Calculated properties

hybrid DFT (HSE06) predicts that monoclinic O8Sc3Y in Cm, monoclinic (+1.6% biaxial strain in the (010) plane) has a calculated direct gap E_g,dir of 5.367 eV.
mBEEF gives orthorhombic ClGeH3 in Cmc21, orthorhombic (at 6 GPa) a calculated direct gap E_g,dir of 5.451 eV.
hybrid DFT (HSE06) predicts that orthorhombic O5SnW in Amm2, orthorhombic (on the lattice of IrWO5) (remark: doubtful) has a calculated direct gap E_g,dir of 1.418 eV.
HLE16 gives tetragonal O3PbTi (+0.75% uniaxial strain along [110]) a calculated direct gap E_g,dir of 2.353 eV.
hybrid DFT (HSE06) gives high-cristobalite AlO4P a calculated direct gap E_g,dir of 7.136 eV.
HSE12 predicts that monoclinic Ag2CdGeSe2Te2 in C2, monoclinic (+1.5% biaxial strain in the (100) plane) has a calculated direct gap E_g,dir of 0.960 eV.
GW (G₀W₀@HSE06) predicts that trigonal ordered Cd0.5Zn0.5S in P3m1, trigonal has a calculated direct gap E_g,dir of 2.925 eV.
HSE03 predicts that Be3ZnSeTe3 in Pm has a calculated direct gap E_g,dir of 2.117 eV and a direction-averaged hole mass m_h (harmonic mean) of 0.296 m₀.
hybrid DFT (HSE06) predicts that hexagonal LiO in P-6m2, hexagonal (at 4 GPa) has a calculated direct gap E_g,dir of 4.398 eV. Experiment gives LiO (P63/mmc) at ambient pressure an optical gap of 3.0 eV (powder, 295 K, UV/Vis diffuse reflectance).
rSCAN gives hexagonal AsKZn in P-6m2, hexagonal a calculated direct gap E_g,dir of 0.827 eV.
hybrid DFT (HSE06) predicts that zinc blende InN (+1.2% biaxial strain in the (001) plane) has a calculated direct gap E_g,dir of 0.387 eV. When unstrained InN (zincblende, F-43m) is measured, the band gap is 0.61 eV (direct).
DFT-PBEsol predicts that orthorhombic BaCa2S3 in Immm, orthorhombic has a calculated direct gap E_g,dir of 1.871 eV.
DFT (r2SCAN) predicts that orthorhombic AgNaS in Cmme, orthorhombic has a calculated direct gap E_g,dir of 2.768 eV.
mBJ predicts that Zn2OS in I-42d (-3.6% biaxial strain in the (100) plane) has a calculated direct gap E_g,dir of 2.915 eV.
hybrid DFT (HSE06) predicts that CuGaSe2 in P-4m2 has a calculated direct gap E_g,dir of 0.949 eV. Measurements on CuGaSe2 (I-42d) find a band gap of 1.68 eV (bulk).
DFT-PBEsol gives MgCd2S2Se in I-4m2 (+1.6% biaxial strain in the (001) plane) a calculated direct gap E_g,dir of 1.333 eV.